DFT results

According to MACE-MPA-0+D3(BJ) (machine-learned potential), CS2 (P42/mnm) (remark: doubtful: it relaxed to a cell whose proportions differ from the given one's by over 8%) has a lowest zone-center optical phonon frequency (negative if imaginary) of -28.51 cm^-1.
According to HSE06+D3(BJ), 2H-NbSe2 (P63/mmc) (+2% uniaxial strain along [11-20], other dimensions held) has a DOS within ~0.2 eV of EF of 0.748 states/eV per atom, a strain energy of 3.747 meV per atom and a uniaxial stress (tension positive) of 3.111 GPa.
According to MACE-MPA-0 (machine-learned potential), hexagonal NbSe (niobium monoselenide) (P-6m2, hexagonal) has an E_f of -0.68 eV/atom.
According to GGA-PBEsol, cubic Fe4Ni8In3Ga (Pm-3m, cubic) has an E_f of -0.05 eV/atom.
According to GGA-PBEsol, tetragonal IrAg2Ni (I4/mmm, tetragonal) has a volume per atom of 14.4 Å^3/atom.
According to rMGGAC, CsNa2As (R-3m) has a hole effective mass mh* harmonically averaged over directions of 0.495 mₑ.
According to AM05, V3Ta2Al (P4/mmm) has a DOS within ~0.2 eV of EF of 0.966 states/eV per atom.
According to r²SCAN, monoclinic CoNi2Se4 (C2/m, monoclinic) (biaxially strained by -0.5% in the (010) plane) has a longest Co bond length in the first coordination shell of 2.753 Å and an ε⊥ (normal to the (010) plane) of 0.439 %.
According to optPBE-vdW, cubic RhGa (P2_13, cubic) (biaxially strained by -2% in the (001) plane) has a computed band-gap energy of 0.00 eV.
At the GGA-PBEsol level, MnS (P63/mmc) shows a volume per atom of 13.4 Å^3/atom. Experimentally, MnS (F-43m) has a volume of 21.95 Å³/atom (diffraction).
At the BLYP level, monoclinic PdPtB (P2/m, monoclinic) shows a DOS within ~0.2 eV of EF of 0.260 states/eV per atom.
At the TM level, monoclinic Zr2S3 (C2/m, monoclinic) (under uniaxial strain of -2.25% in the [100] direction) shows a computed band-gap energy of 0.00 eV.
According to HSE, tetragonal MoFeGa (I4mm, tetragonal) (remark: doubtful) has an E_f of 0.42 eV/atom.
At the optB88-vdW level, rhombohedral CuAgSn6 (R-3, rhombohedral) (remark: doubtful: it includes the strain energy of another functional's geometry) shows an E_f of 0.07 eV/atom.
At the PET-OMat-S (machine-learned potential) level, orthorhombic ScAgZn6 (Cmmm, orthorhombic) (chemically ordered, Cmmm) shows an E_f of -0.13 eV/atom.
According to r²SCAN, monoclinic Sn5Se7 (C2/m, monoclinic) (remark: doubtful: the average over energy may be far from the value at the Fermi level itself, and can even change the other way) has a DOS within ~0.4 eV of EF of 0.232 states/eV per atom.
According to GGA-PBEsol, tetragonal Fe2Ni9Ge (P4/mmm, tetragonal) has a net magnetic moment μ of 0.84 Bohr magnetons per atom.
According to r²SCAN, hexagonal MnPdP (P-62m, hexagonal) (parallel spin alignment) has a net magnetic moment μ of 1.33 Bohr magnetons per atom.
According to r2SCAN+D3(BJ), tetragonal pentaerythritol (C5H12O4) (at a pressure of 6 GPa) has a conduction-band effective mass of 0.80 mₑ.
According to HSE, Ti4SnSiC2 (P-6m2) (+0.5% uniaxial strain along [11-20]) has a computed band-gap energy of 0.00 eV.
At the GGA-PBEsol level, A15 Mo3Sn (Pm-3n) shows a B0 of 235 GPa.
At the GGA-PBEsol level, YMn2C2 (I4/mmm) (on the lattice of YMn2B2) shows a computed band-gap energy of 0.00 eV.
According to HSE06+D3, triclinic C22H12S4 (P-1, triclinic) has a lattice constant a of 5.973 Å, a unit-cell edge length b of 7.992 Å, a unit-cell edge length c of 18.13 Å, a density of 1.575 g/cm3, a mean NN distance of 1.230 Å and a minimum first-shell coordination distance d_min of S of 1.730 Å. Experiment gives C22H12S4 (P-1) a = 5.929, b = 7.85, c = 18.07 Å (single crystal, 93.2 K, single-crystal X-ray diffraction, on the paper's own axes).
According to r²SCAN, rhombohedral La4RhAu2In (R-3m, rhombohedral) (at a pressure of 4.5 GPa) has a lattice constant a of 5.249 Å, a unit-cell edge length c of 25.32 Å, a density of 9.627 g/cm3, a mean NN distance of 3.026 Å, a minimum first-shell coordination distance d_min of La of 2.829 Å and a longest La bond length in the first coordination shell of 3.628 Å.